Computed values

Task: estimate the HSE06 result for H$_\text{O}$ (4-fold site) in orthorhombic Zn$_3$V$_2$O$_8$ in Cmce (sublattice concentration 1/16).
Answer: theoretical widest band gap in the vicinity of the Fermi level 2.497 eV, theoretical HOMO-LUMO gap 1.752 eV, net spin magnetization integrated over the cell 1 μ_B and largest single-site spin moment (m$_{max}$) 0.797 μ_B
When undoped Zn3V2O8 (Cmce) is measured, the band gap is 2.96 eV (powder, UV-vis absorption edge with integrating sphere).

Task: estimate the GW (G₀W₀@r²SCAN) result for cubic PtS$_2$ in Fd$\bar{3}$m.
Answer: theoretical widest band gap in the vicinity of the Fermi level 2.075 eV and theoretical HOMO-LUMO gap 2.075 eV
As measured, PtS2 (P-3m1) has a band gap of 0.95 eV (layer-type structure).

Q: What does DD-RSH-CAM give for Al replacing B (site 2 of 2) in β-CuB4O7 (1/16 substitution) (remark: doubtful)?
A: The theoretical widest band gap in the vicinity of the Fermi level is 8.894 eV.

Q: What does vdW-DF-cx give for P$_\text{O}$ (site 2 of 3) in tetragonal Sr$_2$SnO$_4$ in P4$_2$/ncm (sublattice concentration 1/16) (remark: doubtful: the moment doesn't fit the electron count, so bands are partly filled on this k-mesh)?
A: The theoretical widest band gap in the vicinity of the Fermi level is 1.074 eV and the theoretical HOMO-LUMO gap is 0.000 eV.
As measured, undoped Sr2SnO4 (Cmce) has an optical gap of 4.6 eV (roughly, at an unstated temperature, by optical absorption).

Q: What does r²SCAN give for Sb$_\text{Ge}$ in rhombohedral Mg$_3$ZnGe$_2$O$_8$ in R$\bar{3}$m (sublattice concentration 1/4)?
A: The theoretical widest band gap in the vicinity of the Fermi level is 1.396 eV and the theoretical HOMO-LUMO gap is 0.000 eV.

Task: estimate the PBEsol result for a neutral Al-on-In antisite in Sc2InAlN4 in Cmmm (48-atom cell).
Answer: theoretical widest band gap in the vicinity of the Fermi level 0.835 eV and theoretical HOMO-LUMO gap 0.835 eV

Task: estimate the HSE06 result for Ga$_\text{Ge}$ in monoclinic CuInGeO$_4$ in Cc (sublattice concentration 1/4).
Answer: theoretical widest band gap in the vicinity of the Fermi level 0.217 eV, theoretical HOMO-LUMO gap 0.167 eV, net spin magnetization integrated over the cell 1 μ_B and largest single-site spin moment (m$_{max}$) 0.596 μ_B

Q: What does HSE06+D3(BJ) give for trigonal Ga$_7$AlSe$_7$S in P3m1?
A: The theoretical widest band gap in the vicinity of the Fermi level is 1.552 eV and the theoretical HOMO-LUMO gap is 1.552 eV.

Task: estimate the evGW0@r²SCAN result for Ru substituting for Si in Si2N2O in Cmc21 (25% Ru).
Answer: theoretical widest band gap in the vicinity of the Fermi level 2.398 eV and theoretical HOMO-LUMO gap 2.398 eV

Q: What does HSE06 give for a neutral Fr-on-Rb antisite in Fr2RbBiF6 in Fm-3m (40-atom cell)?
A: The theoretical widest band gap in the vicinity of the Fermi level is 5.732 eV and the theoretical HOMO-LUMO gap is 5.732 eV.

Q: What does HSE06 give for monoclinic MgZn$_2$Te$_3$ in P2$_1$?
A: The theoretical widest band gap in the vicinity of the Fermi level is 2.447 eV and the theoretical HOMO-LUMO gap is 2.447 eV.

Task: estimate the HISS result for neutral As$_\text{i}$ in triclinic In$_3$GaAs$_3$Sb in P1 (simulation box of 32 atoms).
Answer: theoretical widest band gap in the vicinity of the Fermi level 0.465 eV, theoretical HOMO-LUMO gap 0.465 eV, net spin magnetization integrated over the cell 1 μ_B and largest single-site spin moment (m$_{max}$) 0.233 μ_B

Q: What does HSE06 give for monoclinic Fr$_5$RbH$_2$Cl$_4$ in Cm (middle pair)?
A: The theoretical widest band gap in the vicinity of the Fermi level is 3.666 eV and the theoretical HOMO-LUMO gap is 3.666 eV.

Q: What does B1WC give for N$_\text{O}$ (site 2 of 5) in monoclinic Gd$_2$SiO$_5$ in P2$_1$/c (sublattice concentration 1/20) (remark: doubtful)?
A: The theoretical widest band gap in the vicinity of the Fermi level is 3.191 eV, the theoretical HOMO-LUMO gap is 1.997 eV, the net spin magnetization integrated over the cell is 55 μ_B and the largest single-site spin moment (m$_{max}$) is 6.838 μ_B.
As measured, undoped Gd2SiO5 (P21/c) has a band gap of 5.95 eV.

Task: estimate the AM05 result for neutral v$_\text{O}$ (site 3 of 4) in monoclinic BaAl$_4$O$_7$ in C2/c (simulation box of 48 atoms).
Answer: theoretical widest band gap in the vicinity of the Fermi level 3.252 eV and theoretical HOMO-LUMO gap 3.252 eV

Task: estimate the DD-r²SCANH result for Si replacing C (site 2 of 2) in barytocalcite BaCaC2O6 (1/8 substitution).
Answer: theoretical widest band gap in the vicinity of the Fermi level 8.841 eV and theoretical HOMO-LUMO gap 8.841 eV

Task: estimate the HSE06 result for Cl substituting for Se (3-fold site) in Ga2Se3 in I41md (1 in 24).
Answer: theoretical widest band gap in the vicinity of the Fermi level 2.612 eV and theoretical HOMO-LUMO gap 0.000 eV
Experiment gives undoped Ga2Se3 (phase not stated) a band gap of 1.9 eV.

Q: What does HSE06 give for a neutral Mn-on-Ni antisite in MnNiF6 in R-3 (32-atom cell)?
A: The theoretical widest band gap in the vicinity of the Fermi level is 1.319 eV, the theoretical HOMO-LUMO gap is 0.794 eV, the net spin magnetization integrated over the cell is 23 μ_B and the largest single-site spin moment (m$_{max}$) is 4.368 μ_B.

Q: What does BLYP give for rhombohedral ScIn$_2$CrS$_6$ in R3?
A: The theoretical widest band gap in the vicinity of the Fermi level is 1.266 eV and the theoretical HOMO-LUMO gap is 1.266 eV.

Q: What does HSE06 give for Ge$_\text{N}$ in rhombohedral Ag$_3$NO$_3$Se in R3c (sublattice concentration 1/4)?
A: The theoretical widest band gap in the vicinity of the Fermi level is 1.042 eV and the theoretical HOMO-LUMO gap is 0.000 eV.

Q: What does B3PW91 give for Rb2TlInI4 in P2/m?
A: The theoretical widest band gap in the vicinity of the Fermi level is 3.829 eV and the theoretical HOMO-LUMO gap is 3.829 eV.

Q: What does r²SCAN+D4 give for SiO2 in Pmma?
A: The theoretical widest band gap in the vicinity of the Fermi level is 6.168 eV and the theoretical HOMO-LUMO gap is 6.168 eV.
In the lab, SiO2 (phase not stated) shows a band gap of 9.0 eV (300 K).

Task: estimate the OFR2 result for neutral Sn$_\text{Zn}$ (6-fold site) in monoclinic Zn$_4$SnGeO$_8$ in C2/m (simulation box of 28 atoms).
Answer: theoretical widest band gap in the vicinity of the Fermi level 0.326 eV and theoretical HOMO-LUMO gap 0.325 eV

Q: What does PBE0 give for La4Zr3O12 in R-3?
A: The theoretical widest band gap in the vicinity of the Fermi level is 6.306 eV and the theoretical HOMO-LUMO gap is 6.306 eV.